Simulation summary

HSE06 predicts that LaCrS3 (Pnma) has a theoretical width of the largest electronic gap close to EF of 0.728 eV, a theoretical HOMO-LUMO energy gap ΔEHL of 0.728 eV and a largest local spin magnetic moment μ_spin of 3.068 Bohr magnetons.
HISS predicts that HgNaCsS₂ (C2/m, #12) has a theoretical width of the largest electronic gap close to EF of 3.894 eV and a theoretical HOMO-LUMO energy gap ΔEHL of 3.894 eV.
r2SCAN+rVV10 gives ordered Na₂CaGeI₀.₅Cl₅.₅ (P1, #1) (intermediate pair) a theoretical width of the largest electronic gap close to EF of 3.975 eV and a theoretical HOMO-LUMO energy gap ΔEHL of 3.975 eV.
HSE06 gives phosphorus replacing oxygen (P_O) in rutile stannic oxide (12.5% P-doped) a theoretical width of the largest electronic gap close to EF of 0.750 eV, a theoretical HOMO-LUMO energy gap ΔEHL of 0.750 eV, a net spin magnetic moment per cell of 1 Bohr magnetons and a largest local spin magnetic moment μ_spin of 0.567 Bohr magnetons. In experiments on undoped SnO2 (rutile, P42/mnm), the band gap is 3.7 eV (0 K).
r2SCAN+rVV10 gives nitrogen replacing oxygen (N_O) (site 4 of 4) in Nb₂Cu₃O₈ (P1̄, #2) (1 out of 16) (remark: not the ground state) a theoretical width of the largest electronic gap close to EF of 1.176 eV and a theoretical HOMO-LUMO energy gap ΔEHL of 0.361 eV. In experiments on Nb2Cu3O8 (P-1), the band gap is 2.5 eV (film, 145 nm, 295 K, UV-vis absorption edge).
CAM-B3LYP predicts that CrIn₂ScS₆ (R3, #146) has a theoretical width of the largest electronic gap close to EF of 5.212 eV, a theoretical HOMO-LUMO energy gap ΔEHL of 5.212 eV and a largest local spin magnetic moment μ_spin of 2.946 Bohr magnetons.
HSE06 predicts that Pb₂TlKBr₆ (R3, #146) has a theoretical width of the largest electronic gap close to EF of 3.214 eV and a theoretical HOMO-LUMO energy gap ΔEHL of 3.214 eV.
r2SCAN predicts that a neutral nitrogen self-interstitial (Nᵢ) in AlInScN₃ (P3m1, #156) (simulation box of 48 atoms) has a theoretical width of the largest electronic gap close to EF of 0.824 eV and a theoretical HOMO-LUMO energy gap ΔEHL of 0.824 eV.
WC gives lanthanum replacing molybdenum (La_Mo) (site 2 of 2) in beta′-molybdic oxide (P2₁/c, #14) (1 out of 8) a theoretical width of the largest electronic gap close to EF of 0.909 eV and a theoretical HOMO-LUMO energy gap ΔEHL of 0.332 eV. As measured, undoped MoO3 (Pnma) has a band gap of 2.8 eV (powder, diffuse reflectance).
LDA gives silicon replacing germanium (Si_Ge) in InZnGeN₃ (P2₁, #4) (1 out of 6) a theoretical width of the largest electronic gap close to EF of 1.151 eV and a theoretical HOMO-LUMO energy gap ΔEHL of 1.151 eV.
DD-RSH-CAM predicts that a neutral Se-on-S antisite (next to 4 Cd) in MgCd3S2Se2 (Amm2) (32-atom cell) has a theoretical width of the largest electronic gap close to EF of 2.689 eV and a theoretical HOMO-LUMO energy gap ΔEHL of 2.689 eV.
HSE06+D3(BJ) predicts that ordered W₀.₅Mo₀.₅S₁.₅Se₀.₅ (Cm, #8) has a theoretical width of the largest electronic gap close to EF of 1.354 eV and a theoretical HOMO-LUMO energy gap ΔEHL of 1.354 eV.
HSE06 gives Ca substituting for Ti in 1T-TiS2 (P-3m1) (1 in 9) a theoretical width of the largest electronic gap close to EF of 0.832 eV and a theoretical HOMO-LUMO energy gap ΔEHL of 0.000 eV. When undoped TiS2 (C6, P-3m1) is measured, the optical gap is 0.7 eV (298 K, Ti1+xS2, x near 0).
CAM-B3LYP+SOC predicts that a neutral As-on-Al antisite (site 5 of 5) in Al5As3Sb2 (R3m) (40-atom cell) has a theoretical width of the largest electronic gap close to EF of 2.438 eV and a theoretical HOMO-LUMO energy gap ΔEHL of 2.438 eV.
HSE06 gives Ga₃N₂P (P31m, #157) a theoretical width of the largest electronic gap close to EF of 1.141 eV and a theoretical HOMO-LUMO energy gap ΔEHL of 1.141 eV.
HISS predicts that bismuth disulfide (C2/m, #12) has a theoretical width of the largest electronic gap close to EF of 1.880 eV and a theoretical HOMO-LUMO energy gap ΔEHL of 1.880 eV. When BiS2 (C2/m) is measured, the optical gap is 1.1 eV (at an unstated temperature, by UV-Vis-NIR spectroscopy).